compound, symmetry, case, expt., functional, remark, result
Mn5Fe2Co3, P4/mmm, +1% biaxial strain in the (100) plane, -, PBEsol, "doubtful: the average over energy may be far from the value at the Fermi level itself, and can even change the other way", average DOS within approximately ±0.2 eV of the Fermi level 0.971 states/eV per atom
trigonal NaLiZnS2, P3m1, -, "NaLiZnS2 (alloy, P-3m1): band gap 3.41 eV (UV-Vis transmission)", HSE06, -, calculated smallest direct gap 3.036 eV; hole effective mass m_h* harmonically averaged over directions 0.755 m0
Mn8C, Fm-3m, -, -, PBEsol, doubtful, net spin moment 0.08 μB/atom
tetragonal Hg2SiTe4, I-42m, -, -, HSE06, -, calculated E_gap 1.40 eV
tetragonal Sn6Pb2TeSe7, I4/mmm, -, -, PET-OMAD-S (machine-learned potential), -, cell volume per atom 27.6 Å³/atom
orthorhombic Pd5AuIn4, Immm, -, -, r2SCAN, -, average DOS within approximately ±0.2 eV of the Fermi level 0.334 states/eV per atom
C6H5ClN2, P-1, -, "volume 12.61 Å³/atom (123 K, diffraction)", PET-OMat-S+D3(BJ) (machine-learned potential), -, cell volume per atom 11.5 Å³/atom
rhombohedral TiInCl6, R-3, -, -, PBEsol, -, average DOS within approximately ±0.2 eV of the Fermi level 0.339 states/eV per atom; modulus of rigidity (Hill average) 19.12 GPa; VRH-averaged elastic modulus E 45.79 GPa; stiffness matrix element C11 44.62 GPa; stiffness matrix element C12 5.87 GPa; stiffness matrix element C13 18.86 GPa
Hf4AuAsO2, P-6m2, -, -, MACE-MPA-0 (machine-learned potential), -, modulus of rigidity (Hill average) 36.41 GPa; VRH-averaged elastic modulus E 100.5 GPa; stiffness matrix element C11 161.0 GPa; stiffness matrix element C12 113.9 GPa; stiffness matrix element C13 131.3 GPa; stiffness matrix element C33 208.8 GPa
C2H12B2N2, P21/c, -, "volume 7.55 Å³/atom (100 K, diffraction)", PET-MAD-S 1.6+D3(BJ) (machine-learned potential), -, cell volume per atom 7.3 Å³/atom
tetragonal FeCo8, I4/mmm, +2% uniaxial strain along [100], -, EAM (force field), -, total energy per atom referenced to zero strain 1.689 meV per atom; σ_uniaxial (tensile > 0) 2.360 GPa
wolframite-type scandium tantalate, -, -, -, r2SCAN, doubtful, CBM effective mass 1.59 m0
V3Co2Pt, P4/mmm, on the lattice of V3Rh2Pt, -, MS-PBEl, -, calculated E_gap 0.00 eV
tetragonal BaSrAu2S2F2, P4mm, -, -, r2SCAN, -, hole effective mass m_h* harmonically averaged over directions 0.832 m0
C4H10F4GeS2, P21/c, at 1.5 GPa, -, r2SCAN+D3(BJ), doubtful, CBM effective mass 3.46 m0
ordered Hf0.8Zr0.2Se2, -, "freestanding sheet, +3% biaxial strain in its plane", -, optPBE-vdW, -, VBM depth below vacuum 6.07 eV